First-principles data

GaInSc₂Se₆ (R3) was studied in SevenNet-0 (machine-learned potential), where its wavenumber of the lowest-lying optical phonon at the Brillouin zone centre (negative if imaginary) equals 41.04 cm^-1.
Within GGA-PBE, GaAlP2 (R3m) is found to have a wavenumber of the lowest-lying optical phonon at the Brillouin zone centre (negative if imaginary) of 94.46 cm^-1.
Cd2SeTe (P3m1) (+1.6% biaxial strain in the (0001) plane, other dimensions held) was studied in PBE+D3, where its wavenumber of the lowest-lying optical phonon at the Brillouin zone centre (negative if imaginary) equals 26.89 cm^-1.
Within MACE-MPA-0 (machine-learned potential), Ga₂LaBO₆ (R32) is found to have a wavenumber of the lowest-lying optical phonon at the Brillouin zone centre (negative if imaginary) of -31.30 cm^-1.
Within r²SCAN, InScN2 (Cm) is found to have a wavenumber of the lowest-lying optical phonon at the Brillouin zone centre (negative if imaginary) of 89.36 cm^-1, an average high-frequency dielectric constant of 6.222 and a static refractive index n(0) averaged over directions of 2.494.
rocksalt TiN (Fm3̄m) (uniaxial strain ∥ [111]: -3.6%, transverse dimensions constant) was studied in GGA-PBE, where its wavenumber of the lowest-lying optical phonon at the Brillouin zone centre (negative if imaginary) equals 542.6 cm^-1.
Within MACE-MPA-0 (machine-learned potential), Hg₂CdSe₃ (C222) is found to have a wavenumber of the lowest-lying optical phonon at the Brillouin zone centre (negative if imaginary) of 15.66 cm^-1.
Within PET-OMat-S (machine-learned potential), orthorhombic CrB (uniaxially strained by +2% along [010]) is found to have a wavenumber of the lowest-lying optical phonon at the Brillouin zone centre (negative if imaginary) of 277.7 cm^-1.
Within r²SCAN, In₂GeSiO₇ (Cm) is found to have a wavenumber of the lowest-lying optical phonon at the Brillouin zone centre (negative if imaginary) of 103.6 cm^-1, an average high-frequency dielectric constant of 3.392 and a static refractive index n(0) averaged over directions of 1.842.
SnLiS₃ (P4mm) was studied in MACE-MPA-0 (machine-learned potential), where its wavenumber of the lowest-lying optical phonon at the Brillouin zone centre (negative if imaginary) equals -90.07 cm^-1.
Within PET-OMat-S (machine-learned potential), Al₄PAs₂Sb (Pmm2) is found to have a wavenumber of the lowest-lying optical phonon at the Brillouin zone centre (negative if imaginary) of 69.05 cm^-1.
PbSb2O6 (P-31m) was studied in GGA-PBE, where its wavenumber of the lowest-lying optical phonon at the Brillouin zone centre (negative if imaginary) equals 68.66 cm^-1, its average high-frequency dielectric constant equals 4.442, its static refractive index n(0) averaged over directions equals 2.107 and its linear birefringence (e-ray index minus o-ray index) equals -0.050. Experiment gives PbSb2O6 (P-31m) a refractive index of 2.092 (at 589 nm, in the basal plane, immersion in Cargille liquids).
ZnGaInO₄ (R3m) was studied in PET-MAD-S 1.6+D3(BJ) (machine-learned potential), where its wavenumber of the lowest-lying optical phonon at the Brillouin zone centre (negative if imaginary) equals 90.47 cm^-1.
Within GGA-PBE, VWSe₄ (Cmmm) is found to have a wavenumber of the lowest-lying optical phonon at the Brillouin zone centre (negative if imaginary) of -30.70 cm^-1.
SiO₂ (P6₄22) ((0001) plane strained biaxially by +4.5%) was studied in PET-OMat-S (machine-learned potential), where its wavenumber of the lowest-lying optical phonon at the Brillouin zone centre (negative if imaginary) equals -31.42 cm^-1.
Within CHGNet 0.3.0 (machine-learned potential), orthorhombic Mo₂C (at 7.5 GPa) is found to have a wavenumber of the lowest-lying optical phonon at the Brillouin zone centre (negative if imaginary) of 83.28 cm^-1.
Within RPBE, α-GeTe (R3m) is found to have a wavenumber of the lowest-lying optical phonon at the Brillouin zone centre (negative if imaginary) of 105.2 cm^-1.
HfAl₂BaO₆ (P4/mmm) was studied in GGA-PBE, where its wavenumber of the lowest-lying optical phonon at the Brillouin zone centre (negative if imaginary) equals -222.8 cm^-1, its average high-frequency dielectric constant equals 5.149, its static refractive index n(0) averaged over directions equals 2.269 and its linear birefringence (e-ray index minus o-ray index) equals -0.170.
Ta₂LiKO₆ (Cmmm) was studied in GGA-PBEsol, where its wavenumber of the lowest-lying optical phonon at the Brillouin zone centre (negative if imaginary) equals -205.2 cm^-1.
hexagonal GaN was studied in PET-MAD-S 1.6+D3(BJ) (machine-learned potential), where its wavenumber of the lowest-lying optical phonon at the Brillouin zone centre (negative if imaginary) equals 141.9 cm^-1.
Within GGA-PBEsol, Mo₅B₆ (Cmmm) is found to have a wavenumber of the lowest-lying optical phonon at the Brillouin zone centre (negative if imaginary) of 116.8 cm^-1.
Within PET-MAD-S 1.6 (machine-learned potential), MoZrTiSi₆ (P2) is found to have a wavenumber of the lowest-lying optical phonon at the Brillouin zone centre (negative if imaginary) of 154.8 cm^-1.
Within GGA-PBE, an atomically thin sheet of PbSe is found to have a wavenumber of the lowest-lying optical phonon at the Brillouin zone centre (negative if imaginary) of 133.3 cm^-1.
Within SevenNet-0 (machine-learned potential), K2Li2OI2 (I4/mmm) is found to have a wavenumber of the lowest-lying optical phonon at the Brillouin zone centre (negative if imaginary) of -67.96 cm^-1.